First-principles data

formula & symmetry & experiment & functional & remark & calculated band gap [eV] \\
\hline
KNb13O33 & P1 & - & r²SCAN & - & 2.3 \\
La₂SiO₅ & Cmc2₁ & La2SiO5 (P21/c): optical gap 4.94 eV (undoped, indirect Tauc plot, diffuse reflectance) & r²SCAN & - & 4.4 \\
Ba2ZrTiS6 & Pc & - & DD-r2SCANH with spin-orbit coupling & - & 1.4 \\
Ti4C3N & Pm-3m & - & r²SCAN & - & 0.0 \\
Sc₆Ti₂₁C₂₆ & R-3m & - & r²SCAN & - & 0.0 \\
InGaS₃ & Cmc2₁ & InGaS3 (P61): band gap 2.73 eV (imaging spectroscopic ellipsometry) & rev-vdW-DF2 & - & 1.5 \\
Cs₂Ta(O₂)ClF₄ & Cmc2₁ & - & HSE & - & 5.2 \\
MnTi₄O₁₀ & I4₁/a & - & HSE & - & 3.4 \\
Ti2AlC MAX phase & P63/mmc & band gap 0 eV (MAX phase, a metal, no gap) & r²SCAN & - & 0.0 \\
SrHfN₂ & P4/nmm & - & r2SCANh & - & 2.6 \\
PtGe₁₅O₃₂ & C2 & - & r2SCANh & - & 3.4 \\
LiCu₃Ti₂O₆ & C2/m & - & HSE & - & 2.5 \\
BaCuGe & C2/m & - & r²SCAN & - & 0.0 \\
ThMo₂O₈ & I4/m & - & HSE & - & 5.0 \\
NaBaSr₂CuSc₂O₅Te₂ & Cmme & - & HSE & - & 2.9 \\
HfTiTaC₂N & P6₃mc & - & r²SCAN & - & 0.0 \\
pyrite-type GeN₂ & - & - & G0W0 with spin-orbit coupling & - & 4.0 \\
Na₂Si₄O₉ & C2/m & - & HSE & - & 6.3 \\
cubic RbMgCl₃ & - & - & HSE & - & 5.8 \\
Mg12Zn3ReTe16 & I-43m & - & HSE & - & 2.1 \\
Ru₂TiGe & Fm-3m & - & r²SCAN & - & 0.1 \\
perovskite PrTiO₃ & - & - & HSE & 4f levels left out & 1.9 \\
monoclinic BaBiO₃ & C2/m & - & HSE & - & 0.7 \\
KNaSr4Si4P2N12 & P21 & - & GGA-PBEsol & - & 3.0 \\